We ran SevenNet-0 (machine-learned potential) on rhombohedral Ti<sub>2</sub>Si<sub>3</sub>C<sub>3</sub>Sn<sub>2</sub> (space group R3m) and found that its average volume per atom is 15.9 A^3/atom.

We ran r²SCAN on a sheet of WVS2Te2 (+1.5% biaxial strain in its plane) and found that its electronic density of states near the Fermi level (within about 0.2 eV) is 0.342 states/eV per atom, its spin polarization near E<sub>F</sub> is -40.55 % and its maximum local spin moment is 0.779 μB.

We ran PBEsol on orthorhombic intermetallic FePdPt<sub>2</sub> (space group Pmmm) and found that its total magnetic moment per atom is 0.00 μB per atom.

When CuO (space group Fm-3m) (at 8 GPa) is calculated with WC, the calculated band gap E<sub>g</sub> is 0.00 eV.

We ran LDA on trigonal ordered Sn<sub>0.25</sub>Si<sub>0.75</sub>O<sub>2</sub> (space group P3m1) (remark: doubtful: it includes the strain energy of another functional's geometry) and found that its heat of formation is -2.57 eV/atom.

We ran PBE on a two-dimensional crystal of NbSSe (remark: doubtful) and found that its vacuum work function is 5.79 eV.

When trigonal Ga<sub>8</sub>N<sub>5</sub>P<sub>3</sub> (space group P3m1) is calculated with PET-OMAD-S+D3(BJ) (machine-learned potential), the heat of formation is -0.36 eV/atom.

When Si5CGe4 (space group I-4m2) (+2% biaxial strain in the (001) plane) is calculated with PBE, the average volume per atom is 19.7 A^3/atom.

We ran PBEsol on tetragonal ordered Mg<sub>0.5</sub>Cd<sub>0.5</sub>Te (space group I-42d) and found that its average volume per atom is 33.7 A^3/atom.

We ran PET-OMat-S (machine-learned potential) on trigonal indium gallium antimonide In<sub>2</sub>GaSb<sub>3</sub> (space group P3m1) and found that its minimum optical phonon frequency ω<sub>min</sub> at the Γ point (imaginary modes negative) is 25.07 1/cm.

In experiments on unstrained TiMn2 (P63/mmc), the volume is 13.38 Å³/atom (diffraction). When hexagonal intermetallic TiMn<sub>2</sub> (space group P6<sub>3</sub>/mmc) ((0001) in-plane biaxial strain of -2.4%) is calculated with MACE-MPA-0 (machine-learned potential), the average volume per atom is 12.4 A^3/atom.

Experimentally, CdS (wurtzite, zincblende) has an electron mass of 0.21 m_e (300 K). When orthorhombic cadmium sulfide CdS (space group Cmc2<sub>1</sub>) is calculated with PBE, the conduction-band effective mass is 0.13 m_e.

We ran revPBE+D3 on beta-BiI ((001) in-plane biaxial strain of +4.5%) and found that its hole effective mass m<sub>h</sub>* harmonically averaged over directions is 0.566 m_e, its strain energy per atom is 22.64 meV per atom and its mean in-plane stress σ<sub>∥</sub> (positive = tensile) is 1.714 GPa.

When LaGaO3 (Pnma) is measured, the volume is 11.74 Å³/atom (diffraction). When LaGaO3 (space group I4/mcm) is calculated with SevenNet-0 (machine-learned potential), the average volume per atom is 12.1 A^3/atom.

We ran LDA on trigonal Pb<sub>6</sub>C<sub>5</sub>Ge (space group P3m1) and found that its electronic density of states near the Fermi level (within about 0.4 eV) is 0.180 states/eV per atom.

In the lab, SiC (3-layer polytype, F-43m) shows a highest zone-centre phonon of 795 cm⁻¹ (Raman). When 4H-SiC (space group P63mc) is calculated with revPBE (remark: without LO-TO splitting), the highest Γ-point phonon frequency is 902 1/cm.

We ran HSE06 on tetragonal potassium lanthanum titanium oxide KLaTi<sub>2</sub>O<sub>6</sub> (space group I-42m) and found that its calculated band gap E<sub>g</sub> is 3.40 eV.

We ran MACE-MPA-0+D3(BJ) (machine-learned potential) on trigonal W<sub>3</sub>MoSe<sub>6</sub>Te<sub>2</sub> (space group P3m1) ((0001) in-plane biaxial strain of -1.5%) and found that its average volume per atom is 21.1 A^3/atom.

When monoclinic zirconium platinum sulfide ZrPtS<sub>4</sub> (space group P2/m) is calculated with PET-MAD-S 1.6+D3(BJ) (machine-learned potential), the minimum optical phonon frequency ω<sub>min</sub> at the Γ point (imaginary modes negative) is -39.18 1/cm.

We ran rSCAN on orthorhombic hafnium vanadium oxide HfV<sub>2</sub>O<sub>6</sub> (space group C222) (collinear AFM, moments changing sign from one (110) plane to the next) and found that its total magnetic moment per atom is 0.00 μB per atom.

We ran r²SCAN on rhombohedral intermetallic TaNbW<sub>5</sub>Mo (space group R3m) ((0001) in-plane biaxial strain of +1.6%) and found that its strain component in the direction normal to (0001) is -1.338 %.

We ran PET-OMat-S (machine-learned potential) on MgCdS2 (space group P3m1) and found that its average volume per atom is 24.6 A^3/atom.

When PbFCl-type SrFCl (+2.4% biaxial strain parallel to (001), zero out-of-plane strain) is calculated with HSE06@PBE, the calculated smallest direct gap is 7.369 eV.

When MoZrS4 (space group Cmmm) is calculated with PBEsol, the heat of formation is -0.94 eV/atom.